| Formula | Space group | System | lab value | Theory | Remark | Result |
|---|---|---|---|---|---|---|
| hcp Fe | P63/mmc | (11-20) surface, 4.9 Å film | - | PBEsol | doubtful | mean density of states in a window of roughly ±0.2 eV centred on E$_{F}$ 2.208 states/eV per atom |
| InAlP2 | P-4m2 | - | In0.5Al0.5P (zincblende random alloy, F-43m): smallest direct gap = 2.6 eV (film, low-temperature optical absorption) | HSE06@PBE | - | calculated largest spacing between adjacent energy levels near the Fermi level 2.293 eV; calculated HOMO-LUMO energy gap ΔE$_{HL}$ 2.293 eV |
| Mo4S3Te5 | Cm | neutral Te vacancy (site 3 of 5), 24-atom cell | - | r2SCAN+rVV10 | - | average outward relaxation of the first-neighbor shell around the defect -0.068 Å; largest displacement of a host atom 0.087 Å |
| PbGe$_{3}$Se$_{4}$ | - | ultrathin sheet | - | vdW-DF-cx | doubtful | E$_{vac}$ − E$_{VBM}$ 4.93 eV |
| S phase (MgCuAl$_{2}$) | - | neutral aluminum vacancy (V$_{\mathrm{Al}}$), 32-atom cell | - | LDA | - | mean density of states in a window of roughly ±0.4 eV centred on E$_{F}$ 0.306 states/eV per atom |
| Ba$_{2}$Sr$_{2}$HfZr$_{3}$O$_{12}$ | P4mm | - | - | PBEsol | - | m$_{e}$* 0.48 mₑ |
| GST-124 (GeSb$_{2}$Te$_{4}$) | R3m | iodine atom occupying a tellurium lattice site (I$_{\mathrm{Te}}$) (next to 3 Sb), 1 in 16 | - | r2SCAN+rVV10 | - | calculated largest spacing between adjacent energy levels near the Fermi level 0.262 eV; calculated HOMO-LUMO energy gap ΔE$_{HL}$ 0.000 eV |
| hcp Cd | P63/mmc | - | volume = 21.59 Å³/atom (diffraction) | PBEsol | - | V/N 20.9 Å^3/atom |
| SnSi$_{2}$ | Imm2 | (010) facet, 12.3 Å film, hydrogen-capped | - | PBEsol | - | centre-to-centre vertical distance between the film's highest and lowest atoms other than hydrogen 10.15 Å; smallest separation between two non-hydrogen atoms 2.345 Å |
| copper indium ditelluride (CuInTe$_{2}$) | C2/m | (010) facet, 6.2 Å film | - | PBE | - | average distance from each atom to its closest neighbor 2.734 Å; separation of the film's two opposite outermost atomic planes 5.000 Å; min. internuclear distance 2.617 Å |
| TiCo | Pm$\bar{3}$m | (110) facet, 12.5 Å film | bulk TiCo (Pm-3m): band gap = 0 eV (a metal, no gap) | optB88-vdW | - | calculated E$_{g}$ 0.00 eV |
| Al$_{2}$NP | R3m | neutral hydrogen interstitial (H$_{\mathrm{i}}$), 28-atom cell, from the pure elements | - | PBE | doubtful: it includes the strain energy of another functional's geometry | defect formation energy 0.93 eV |
| TaW$_{2}$ | Fmmm | (001) facet, 13.5 Å film | - | r2SCAN | - | mean density of states in a window of roughly ±0.2 eV centred on E$_{F}$ 0.578 states/eV per atom |
| ordered InP$_{0.5}$As$_{0.5}$ | R3m | (11$\bar{2}$0) facet, 6.4 Å film | - | PBE+D3(BJ) | - | EA 4.28 eV |
| ZrWS3Se | P3m1 | Re substituting for W, 1 in 4 | - | PBE | doubtful: the average over energy may be far from the value at the Fermi level itself, and can even change the other way | mean density of states in a window of roughly ±0.4 eV centred on E$_{F}$ 0.294 states/eV per atom |
| chalcopyrite AgGaS2 | I-42d | - | volume = 21.15 Å³/atom (diffraction) | SevenNet-0 (machine-learned potential) | - | V/N 22.2 Å^3/atom |
| MoSeTe | Cm | - | - | PET-OMAD-S+D3(BJ) (machine-learned potential) | - | G$_{H}$ 42.77 GPa; Young's modulus E in the Hill approximation 106.3 GPa; Voigt-Reuss-Hill Poisson ratio ν$_{VRH}$ 0.243 |
| ε-bismuth trioxide | - | - | volume = 17.62 Å³/atom (293 K, diffraction) | PET-MAD-S 1.6 (machine-learned potential) | - | V/N 17.9 Å^3/atom |
| Ba$_{2}$InBi | Amm2 | - | - | PBE | - | mean density of states in a window of roughly ±0.2 eV centred on E$_{F}$ 0.640 states/eV per atom; Fermi-surface average of v$_{F}$ 3.075 10⁵ m/s; G$_{H}$ 13.39 GPa; Young's modulus E in the Hill approximation 34.08 GPa; Voigt-Reuss-Hill Poisson ratio ν$_{VRH}$ 0.273; longitudinal wave speed c$_{L}$ in a polycrystal 2.694 km s⁻¹ |
| wolframite-type ScNbO4 | P2/c | - | - | MACE-MPA-0 (machine-learned potential) | - | maximum zone-centre phonon frequency ω$_{max}$ of the modelled cell 778.2 cm⁻¹ |
| CuInO2 | R3m | - | - | PBE | - | mean density of states in a window of roughly ±0.2 eV centred on E$_{F}$ 0.402 states/eV per atom; Fermi-surface average of v$_{F}$ 1.845 10⁵ m/s |
| Al$_{3}$P$_{2}$As | P3m1 | - | - | PBE+D3(BJ) | - | reciprocal of the direction-averaged inverse hole effective mass 0.316 mₑ |
| WMoP3As | Cm | - | - | PBE | - | lattice parameter a 8.681 Å; length of lattice vector b 3.220 Å; length of lattice vector c 7.564 Å; cell angle beta (conventional cell) 118.6 ° |
| AgAsO$_{2}$ | C2 | (001) facet, 6.3 Å film | - | PBE | - | E$_{vac}$ − E$_{VBM}$ 5.04 eV |